Simulation summary

Rb4CdCl6 (rubidium cadmium chloride) (R-3c, No. 167) by r²SCAN+rVV10 -> bulk-to-shear modulus ratio 1.78, longitudinal sound velocity 3.26 km/s, speed of sound (transverse waves) 1.85 km/s, vm 2.05 km/s, Debye temperature (ΘD) 195 K, minimum lattice thermal conductivity κ_min 0.39 W/(m·K)
Ba5Co5O14 (barium cobalt oxide) (C2, No. 5) by r²SCAN+U -> bulk-to-shear modulus ratio 1.98, longitudinal sound velocity 5.46 km/s, speed of sound (transverse waves) 3.00 km/s, vm 3.35 km/s, Debye temperature (ΘD) 416 K, minimum lattice thermal conductivity κ_min 1.1 W/(m·K)
LaNi9Si4 (lanthanum nickel silicide) (I4/mcm, No. 140) by r2SCAN (remark: metallic, and in good metals electrons carry most of the heat) -> bulk-to-shear modulus ratio 2.76, longitudinal sound velocity 6.17 km/s, speed of sound (transverse waves) 3.05 km/s, vm 3.43 km/s, Debye temperature (ΘD) 442 K, minimum lattice thermal conductivity κ_min 1.3 W/(m·K); vs experiment: Debye temperature 400 K (tetragonal ordered variant of NaZn13 type, calorimetric, relaxation calorimetry)
GaZr4N3 (gallium zirconium nitride) (P63/mmc, No. 194) by r2SCAN (remark: metallic, and in good metals electrons carry most of the heat) -> bulk-to-shear modulus ratio 1.62, longitudinal sound velocity 7.09 km/s, speed of sound (transverse waves) 4.13 km/s, vm 4.58 km/s, Debye temperature (ΘD) 565 K, minimum lattice thermal conductivity κ_min 1.5 W/(m·K)
Sr6MgRu2O12 (strontium magnesium ruthenium oxide) (C2/m, No. 12) by r2SCAN -> bulk-to-shear modulus ratio 1.73, longitudinal sound velocity 6.36 km/s, speed of sound (transverse waves) 3.63 km/s, vm 4.03 km/s, Debye temperature (ΘD) 501 K, minimum lattice thermal conductivity κ_min 1.3 W/(m·K)
Ta-Ni-Ru-Ir compound TaNiRuIr (Pmmm, No. 47) by r2SCAN (remark: metallic, and in good metals electrons carry most of the heat) -> bulk-to-shear modulus ratio 1.88, longitudinal sound velocity 5.62 km/s, speed of sound (transverse waves) 3.14 km/s, vm 3.50 km/s, Debye temperature (ΘD) 433 K, minimum lattice thermal conductivity κ_min 1.1 W/(m·K)
Mo-Ir-Ga compound MoIr5Ga4 (P4/mmm, No. 123) by r2SCAN (remark: metallic, and in good metals electrons carry most of the heat) -> bulk-to-shear modulus ratio 2.65, longitudinal sound velocity 4.99 km/s, speed of sound (transverse waves) 2.50 km/s, vm 2.80 km/s, Debye temperature (ΘD) 346 K, minimum lattice thermal conductivity κ_min 0.95 W/(m·K)
neodymium diselenide (NdSe2) (P4/nmm, No. 129) by r2SCAN (remark: metallic, and in good metals electrons carry most of the heat) -> bulk-to-shear modulus ratio 2.09, longitudinal sound velocity 4.34 km/s, speed of sound (transverse waves) 2.34 km/s, vm 2.62 km/s, Debye temperature (ΘD) 267 K, minimum lattice thermal conductivity κ_min 0.59 W/(m·K)
Ni-Pt-Cu compound NiPt3Cu4 (Immm, No. 71) by r2SCAN (remark: metallic, and in good metals electrons carry most of the heat) -> bulk-to-shear modulus ratio 2.90, longitudinal sound velocity 4.50 km/s, speed of sound (transverse waves) 2.19 km/s, vm 2.46 km/s, Debye temperature (ΘD) 311 K, minimum lattice thermal conductivity κ_min 0.90 W/(m·K)
Ti4V2Mo (R-3m) by r2SCAN (remark: metallic, and in good metals electrons carry most of the heat) -> bulk-to-shear modulus ratio 2.74, longitudinal sound velocity 5.78 km/s, speed of sound (transverse waves) 2.86 km/s, vm 3.21 km/s, Debye temperature (ΘD) 380 K, minimum lattice thermal conductivity κ_min 1.0 W/(m·K)
Al2GeO4 (Ama2) by r2SCAN -> bulk-to-shear modulus ratio 1.70, longitudinal sound velocity 5.77 km/s, speed of sound (transverse waves) 3.32 km/s, vm 3.68 km/s, Debye temperature (ΘD) 458 K, minimum lattice thermal conductivity κ_min 1.2 W/(m·K)
C22H27CoO6Ti (P1, No. 1) by r²SCAN+rVV10 -> bulk-to-shear modulus ratio 2.28, longitudinal sound velocity 3.44 km/s, speed of sound (transverse waves) 1.81 km/s, vm 2.02 km/s, Debye temperature (ΘD) 285 K, minimum lattice thermal conductivity κ_min 0.88 W/(m·K)